Simulation summary

HSE06 predicts that Pb2SnO6 (lead tin oxide) [#162] has a theoretical Eg^dir of 2.02 eV.
HSE06 predicts that K2Pb2O3 (potassium lead oxide) [#199] has a theoretical Eg^dir of 2.45 eV.
HSE06 predicts that K2NaSb [P63/mmc] has a theoretical Eg^dir of 0.95 eV.
HSE06 gives Tl2BrF [#140] a theoretical Eg^dir of 2.60 eV.
HSE06 gives MoRe2Se4 (molybdenum rhenium selenide) [#2] a theoretical Eg^dir of 1.89 eV.
HSE06 gives CaAl2O(BO3)2 [#155] a theoretical Eg^dir of 6.55 eV.
HSE06 predicts that PdP2H2 [#14] has a theoretical Eg^dir of 2.18 eV.
HSE06 predicts that YCuSe2 [P2/m] has a theoretical Eg^dir of 1.98 eV.
HSE06 gives CsAu [Fm-3m] a theoretical Eg^dir of 2.50 eV and a theoretical E_gap with SO coupling of 2.46 eV. Experimentally, CsAu (Pm-3m) has an optical gap of 2.5 eV (strong excitonic absorption threshold, weaker absorption at lower energies, optical absorption).
HSE06 gives TlPaO3 (thallium protactinium oxide) [#221] a theoretical Eg^dir of 4.20 eV.
HSE06 predicts that KAsO2 [Pbcm] has a theoretical Eg^dir of 5.16 eV.
r2SCAN+rVV10 gives ScInF6 (scandium indium fluoride) [#148] a theoretical Eg^dir of 6.85 eV.
HSE06 predicts that NaLi2As (sodium lithium arsenide) [#194] has a theoretical Eg^dir of 2.08 eV.
HSE06 gives LiZnAlF6 (lithium zinc aluminum fluoride) [#3] a theoretical Eg^dir of 7.96 eV.
HSE06 gives AsTeI [#11] a theoretical Eg^dir of 1.34 eV.
HSE06 predicts that beta-V2O5 [#11] has a theoretical Eg^dir of 3.21 eV. Experiment gives V2O5 (Pmmn) a smallest direct gap of 2.3 eV (powder, diffuse reflectance).
HSE06 gives Sr3O(OH)4 [#166] a theoretical Eg^dir of 5.02 eV.
HSE06 gives InBS3 [#9] a theoretical Eg^dir of 3.06 eV.
HSE06 gives α-CdUO4 a theoretical Eg^dir of 3.80 eV.
HSE06 predicts that K2Ac2Bi2O (potassium actinium bismuth oxide) [#139] has a theoretical Eg^dir of 0.24 eV.
HSE06 predicts that LuCuO2 (lutetium copper oxide) [#166] has a theoretical Eg^dir of 4.09 eV.
HSE06 predicts that TlBeF5 (thallium beryllium fluoride) [#82] has a theoretical Eg^dir of 5.64 eV.
HSE06 predicts that Li2PdO2 [Immm] has a theoretical Eg^dir of 3.73 eV.
HSE06 gives TlAl3P2Se2 [#119] a theoretical Eg^dir of 2.45 eV.